{"formula": "As1 Hf1", "sg": "Fm-3m, No. 225", "xc": "DFT (PBEsol)", "density of states N(E) averaged over approximately EF ± 0.2 eV [states/eV per atom]": 0.445, "average electron speed at the Fermi level [10⁵ m/s]": 8.434, "Voigt–Reuss–Hill shear modulus [GPa]": 65.11, "Young's modulus E in the Hill approximation [GPa]": 168.8, "elastic tensor component C11 [GPa]": 348.5, "elastic tensor component C12 [GPa]": 32.54}
{"formula": "cubic perovskite LaAlO3", "case": "+0.8% biaxial strain in the (001) plane", "xc": "DFT (PBEsol)", "average electron effective mass [m0]": 0.52}
{"formula": "Co1 La2 Ni7 Zn2", "sg": "P-6m2, No. 187", "case": "+3% biaxial strain in the (0001) plane, other dimensions held", "xc": "DFT (PBEsol)", "density of states N(E) averaged over approximately EF ± 0.4 eV [states/eV per atom]": 0.934, "spin polarisation of the electronic states near the Fermi level [%]": -31.51, "largest local magnetic moment (spin contribution) [Bohr magnetons]": 1.206, "E_strained − E_unstrained [meV/atom]": 21.61, "average in-plane stress (tensile positive) [GPa]": 7.670}
{"formula": "Al1 As2 Ga2 Sb1", "sg": "Cm, No. 8", "xc": "PET-MAD-S 1.6 (machine-learned potential)", "Voigt–Reuss–Hill shear modulus [GPa]": 36.98, "Young's modulus E in the Hill approximation [GPa]": 92.20}
{"formula": "Si7C", "sg": "Cm", "xc": "GFN1-xTB (tight binding)", "mean atomic volume [Å³ per atom]": 19}
{"formula": "Hg2 Se3 Te1 Zn2", "sg": "Pm, No. 6", "case": "at 6 GPa", "xc": "DFT (PBEsol)", "mean atomic volume [Å³ per atom]": 24}
{"formula": "Ga3 Mo2", "sg": "P4/m, No. 83", "xc": "PET-OMat-S (machine-learned potential)", "compression modulus [GPa]": 150}
{"formula": "ordered Ge0.25Si0.75", "sg": "R3m, No. 160", "xc": "DFT (PBE)", "Voigt–Reuss–Hill shear modulus [GPa]": 59.69, "Young's modulus E in the Hill approximation [GPa]": 144.0, "elastic tensor component C11 [GPa]": 168.8, "elastic tensor component C12 [GPa]": 42.84, "elastic tensor component C13 [GPa]": 33.80}
{"formula": "Cd2 In1 Pd1", "sg": "F-43m, No. 216", "xc": "MACE-MPA-0 (machine-learned potential)", "lowest optical phonon frequency at Γ (imaginary shown as negative) [cm-1]": 53.85}
{"formula": "F4 K1 Na1 Ni1", "sg": "I4mm, No. 107", "xc": "PW91", "magnetic moment per atom [Bohr magnetons per atom]": 0.0}
{"formula": "Al2 La1 O6 Ti1", "sg": "P-3m1, No. 164", "xc": "DFT (PBEsol)", "magnetic moment per atom [Bohr magnetons per atom]": 0.1}
{"formula": "ZrSbH3", "sg": "Cmcm", "xc": "PET-OMat-S (machine-learned potential)", "mean atomic volume [Å³ per atom]": 12}
{"formula": "Ca1 O3 Ru1", "sg": "I4/mcm, No. 140", "xc": "DFT (PBEsol)", "magnetic moment per atom [Bohr magnetons per atom]": 0.3}
{"formula": "vacancy-ordered double perovskite Cs2PtI6", "xc": "GLLB-SC", "computed minimum direct energy gap [eV]": 1.162, "observed": "optical gap = 1.3 eV (powder, UV-vis-NIR with integrating sphere)"}
{"formula": "ReSSe", "sg": "P-6m2", "xc": "PBE+D3(BJ)", "formation energy per atom [eV/atom]": -0.3}
{"formula": "O8 Si3 Zr1", "sg": "P2/m, No. 10", "xc": "DFT (PBE)", "computed minimum direct energy gap [eV]": 1.262}
{"formula": "ordered In0.8Al0.2P", "sg": "Imm2, No. 44", "case": "-2.4% biaxial strain in the (100) plane", "xc": "HSE06@PBE", "computed electronic band gap [eV]": 1.6, "observed": "In0.8Al0.2P (P63mc): band gap = 1.8 eV (nanostructure, 300 K, broad cathodoluminescence peak assigned to the shell)"}
{"formula": "Al1 N1", "xc": "PBE+D3", "elastic tensor component C33 [GPa]": 361.6, "elastic tensor component C44 [GPa]": 113.3, "observed": "C33 = 395 GPa (hexagonal, single crystal, 298 K), C44 = 124.6 GPa (single crystal, 300 K)"}
{"formula": "Nb1 Si6 V1 W1", "sg": "P2, No. 3", "case": "-2.4% uniaxial strain along [001], other dimensions held", "xc": "DFT (PBE)", "density of states N(E) averaged over approximately EF ± 0.2 eV [states/eV per atom]": 0.388, "E_strained − E_unstrained [meV/atom]": 9.947, "uniaxial stress σ (positive in tension) [GPa]": -9.748}
{"formula": "SrCaPbTiO6", "sg": "I-4", "case": "-2.25% biaxial strain in the (001) plane", "xc": "DFT (r2SCAN)", "mean atomic volume [Å³ per atom]": 12}
{"formula": "ordered Sn0.5Ge0.5Te2", "sg": "Cmc21, No. 36", "xc": "LDA (VWN)", "computed electronic band gap [eV]": 0.0}
{"formula": "Fe3 Ni8 Pt1", "sg": "Pmmm, No. 47", "case": "+1.5% biaxial strain in the (001) plane", "xc": "MACE-MPA-0 (machine-learned potential)", "mean atomic volume [Å³ per atom]": 12}
{"formula": "Cd1 Ni3 O4", "sg": "C2/m, No. 12", "case": "+0.75% shear strain between [100] and [001]", "xc": "DFT (PBEsol)", "magnetic moment per atom [Bohr magnetons per atom]": 0.0}
{"formula": "Cu1 In1 S1", "sg": "Pma2, No. 28", "xc": "rVV10", "D_calc [g/cm^3]": 4.744, "average nearest-neighbor distance [Å]": 2.342, "unit-cell edge length a [Å]": 7.003, "average S-site bond length (first coordination sphere) [Å]": 2.172}